DFT results

When SnGeSeTe [Pm, No. 6] is calculated with HSE06, the computed band gap is 0.80 eV.
When Be3Zn2CdSe3Te3 [P31m] is calculated with MS1, the directionally averaged hole effective mass (harmonic mean) is 0.353 m₀ and the formation energy referenced to the P3m1 phases of BeCdSeTe and BeZnSeTe is -1.775 meV/atom.
When a neutral Ag-on-Hf antisite in AgInHfS4 [Imma] (56-atom cell, from the pure elements) is calculated with HSE06 (remark: doubtful: it includes the strain energy of another functional's geometry), the defect formation enthalpy ΔH_f is 7.35 eV.
When neutral K_i in Tl13Na3K8 [R-3m, No. 166] (simulation box of 24 atoms) is calculated with r2SCAN+SOC (remark: doubtful: the average over energy may be far from the value at the Fermi level itself, and can even change the other way), the DOS within ~0.4 eV of E_F is 0.273 states/eV per atom.
We ran r2SCAN on the (100) surface of Ni7GaP2 [I4/mmm] (3.6 Å film) and found that its computed band gap is 0.00 eV.
We ran r2SCAN+rVV10 on aluminum chloride (AlCl3) [R-3, No. 148] and found that its CBM effective mass is 1.21 m₀.
We ran PBEsol on S_Se in MnY2Se4 [I41/amd, No. 141] (1 in every 16 substituted) and found that its computed maximum gap around the Fermi energy is 0.392 eV and its computed energy of the lowest unoccupied state relative to the highest occupied state is 0.392 eV.
We ran LDA on delafossite AgAlO2 [R-3m] and found that its computed maximum gap around the Fermi energy is 1.477 eV and its computed energy of the lowest unoccupied state relative to the highest occupied state is 1.477 eV. When AgAlO2 (R-3m) is measured, the optical gap is 3.6 eV (powder, diffuse reflectance).